Calculated properties

Crystal & Space group & System & Method & Remark & Top optical phonon [cm-1] & experiment \\
\hline
CoPdZn₁₀ & C2/m & - & PET-OMat-S (machine-learned potential) & without LO-TO splitting & 212 & - \\
CScSeY & P6₃mc & - & PBEsol & without LO-TO splitting & 542 & - \\
La₂ScY & I4̄m2 & - & PET-MAD-S 1.6 (machine-learned potential) & without LO-TO splitting & 141 & - \\
CaCuSb & P6₃/mmc & - & PBEsol & without LO-TO splitting & 222 & - \\
AlB2N2P & I-4m2 & - & LDA & without LO-TO splitting & 966 & - \\
Pd₂PtSn & P4/mmm & -3% (001) biaxial strain & r2SCAN & without LO-TO splitting & 219 & - \\
Ba4Ge3O10 & I4/mmm & +1.5% uniaxial strain along [110], other dimensions held & rigid-ion Morse (force field) & without LO-TO splitting & 710 & - \\
Zn2Ge2P3Bi & C2 & - & PET-OMAD-S (machine-learned potential) & without LO-TO splitting & 353 & - \\
CoSi & C2/m & - & r2SCAN & without LO-TO splitting & 436 & CoSi (P213): highest zone-centre phonon 420 cm⁻¹ (single crystal, infrared reflectivity) \\
Ag₂LaY & Fm3̄m & - & PBEsol & without LO-TO splitting & 124 & - \\
C15 Cr₂Zr & Fd3̄m & - & PBEsol & without LO-TO splitting & 349 & - \\
Ca₂O₃Zn & Immm & - & MACE-MPA-0 (machine-learned potential) & without LO-TO splitting & 448 & - \\
AlGa₂InP₄ & Amm2 & - & GFN1-xTB (tight binding) & without LO-TO splitting & 361 & - \\
PtCuAl2 & Cm & - & SevenNet-0 (machine-learned potential) & without LO-TO splitting & 351 & - \\
NTi & P6̄2m & fixed TiO cell & PBEsol & without LO-TO splitting & 755 & - \\
BaSi2 & P6/mmm & -3% biaxial strain in the (11-20) plane & LDA & without LO-TO splitting & 457 & BaSi2 (orthorhombic, Pnma): highest zone-centre phonon 486 cm⁻¹ (film, Raman microscopy) \\
CoBiSe & Pmn21 & - & HSEsol & without LO-TO splitting & 291 & - \\
LiYRhP & F-43m & - & PBEsol & without LO-TO splitting & 358 & - \\
Ge₂PbSn & P4̄m2 & - & PET-OMAD-S (machine-learned potential) & without LO-TO splitting & 210 & - \\
AgPt2Cu & Pmmm & - & EAM (force field) & without LO-TO splitting & 211 & - \\
AlGa₇ & P6̄m2 & - & PBEsol & without LO-TO splitting & 190 & - \\
6H-CdI₂ & P3m1 & - & r2SCAN+D3(BJ) & without LO-TO splitting & 150 & - \\
BaBiFMg & P4/nmm & +1% (001) biaxial strain & PBEsol & without LO-TO splitting & 263 & - \\
AlGaPSb & R3m & - & PBEsol & without LO-TO splitting & 378 & - \\
GaAl3P3As & Pmm2 & - & r2SCAN & without LO-TO splitting & 465 & - \\
rock-salt CaO & Fm-3m & - & PET-OMat-S+D3(BJ) (machine-learned potential) & without LO-TO splitting & 275 & highest zone-centre phonon 311 cm⁻¹ \\
SSc₄ & R3̄m & - & HISS & without LO-TO splitting & 336 & - \\
NiAg2In & I4/mmm & - & r2SCAN & without LO-TO splitting & 173 & - \\
BaSr3O4 & Pm-3m & - & r2SCAN & without LO-TO splitting & 301 & - \\
Mg3RhGa2 & Immm & +2% uniaxial strain along [100], other dimensions held & r2SCAN & without LO-TO splitting & 287 & - \\
Ca2Os2Ge2C & C2/m & +2.4% shear strain between [010] and [001] & PET-OMAD-S (machine-learned potential) & without LO-TO splitting & 933 & - \\
AlH₅K₂ & P4/mmm & - & PET-OMAD-S (machine-learned potential) & without LO-TO splitting & 1479 & - \\